Simulation summary

According to AM05, InAl2NP2 (Imm2) (P = 4 GPa) has a theoretical band gap of 1.03 eV.
At the PBEsol level, ordered In0.5Ga0.5P0.75Sb0.25 (Amm2) shows a volume of 24.7 Å³ per atom.
At the r2SCAN level, ordered Cd0.5Zn0.5S (P-4m2) (P = 1 GPa) shows a lattice constant a of 3.936 Å, a lattice constant c of 5.689 Å, a density of 4.559 g/cm³, a mean distance to the nearest neighbour of 2.387 Å, a shortest distance from S to its first shell of neighbours of 2.343 Å and a longest distance from S to its first shell of neighbours of 2.519 Å.
According to HSE06, Al3AsSb2 (Imm2) has a theoretical smallest direct gap of 1.790 eV.
At the rVV10 level, LiF (I4/mmm) shows a theoretical smallest direct gap of 6.882 eV. Measurements on LiF (Fm-3m) find a band gap of 13.6 eV (direct, at zone centre).
At the OFR2 level, Mn2Ge (P6_3/mmc) ((0001) plane strained biaxially by -0.5%) shows a magnetic moment of 1.45 μB per atom.
According to HSE06, ZnB2SiO6 (R-3) has a lowest optical phonon at the zone centre (negative if imaginary) of 175.5 cm⁻¹.
According to rVV10, Bi2Te3-type In2Te3 ([11-20] axis strained uniaxially by +4.5%) has a density of states within about 0.2 eV of the Fermi level of 0.354 states/eV per atom, an energy relative to the unstrained cell of 8.290 meV/atom and a uniaxial stress, positive in tension of 1.767 GPa.
According to MS0, CdSiN2 (I-42d) has a theoretical smallest direct gap of 2.685 eV.
According to PET-OMat-S (machine-learned potential), NbVAu2 (P4/mmm) ((110) plane strained biaxially by -0.75%) has a volume of 16.6 Å³ per atom.
At the vdW-DF2 level, HfZrCu (P4/nmm) shows a formation energy of -0.18 eV per atom.
At the PBEsol level, AlInGa4P2As4 (C222) shows a Vickers hardness (empirical estimate) of 6.210 GPa, a longitudinal speed of sound in a polycrystal of 5.140 km/s, a transverse speed of sound in a polycrystal of 2.932 km/s and an elastic Debye temperature of 343.0 K.
At the r2SCAN level, GaAlNP (Pmc21) (at 6 GPa) shows a lattice constant a of 3.458 Å, a lattice constant b of 5.960 Å, a lattice constant c of 5.613 Å, a density of 4.068 g/cm³, a mean distance to the nearest neighbour of 2.015 Å and a shortest distance from Al to its first shell of neighbours of 1.876 Å.
According to SCAN, ordered Mg0.5Hg0.5Se (I-42d) has a theoretical smallest direct gap of 1.115 eV.
According to PBEsol+D3(BJ), Rb2AgAlI6 (Fm-3m) has a bulk modulus of 28 GPa.
According to TASK, hexagonal GaP (P = 1 GPa) has a theoretical smallest direct gap of 2.295 eV. Measurements on GaP (wurtzite, P63mc) find a band gap of 2.13 eV (nanostructure, 4 K).
At the HISS level, CaMn2P2 (P-3m1) ([0001] axis strained uniaxially by -0.75%) (remark: doubtful) shows a theoretical band gap of 0.54 eV.
At the PBEsol level, CuAg2Al3O6 (C2/m) shows an electron effective mass of 0.56 electron masses.
At the PBEsol level, RuGe2Al6 (P-62m) shows a formation energy of -0.22 eV per atom.
According to HSE12s, Ba2Ag2Al (Immm) (on the lattice of Sr2Ag2Al) has a density of states within about 0.2 eV of the Fermi level of 0.594 states/eV per atom.
At the r2SCAN level, Ca5AsP7 (Cm) (remark: without LO-TO splitting) shows a highest zone-center phonon of 464 cm⁻¹.
At the PBEsol level, KLi2LaP2 (P-3m1) shows a static dielectric constant of 20.2.
According to PET-OMat-S (machine-learned potential), Mg2Sc2Au4B (I4/mmm) (remark: without LO-TO splitting) has a highest zone-center phonon of 481 cm⁻¹.
At the HSE06 level, Pb4CdTeSe4 (I4/m) (remark: doubtful: it includes the strain energy of another functional's geometry) shows a formation energy of -0.56 eV per atom.